DFT results

1. VRu (Imma): DFT (r2SCAN) atomic volume 13.4 A^3/atom; vs experiment: VRu (Pm-3m): volume = 13.50 Å³/atom (diffraction)
2. Ba<sub>3</sub>MnSb<sub>2</sub>O<sub>6</sub> (P-3m1), at 6 GPa: DFT (PBEsol) atomic volume 15.6 A^3/atom
3. MgTe<sub>2</sub> (R-3m): PET-OMAD-S (machine-learned potential) atomic volume 32.1 A^3/atom; vs experiment: MgTe2 (Pa-3): volume = 28.89 Å³/atom (diffraction)
4. LaMnO<sub>3</sub> (R-3): MACE-MPA-0 (machine-learned potential) (remark: not the ground state) atomic volume 12.6 A^3/atom; vs experiment: LaMnO3 (Pnma): volume = 12.14 Å³/atom (diffraction)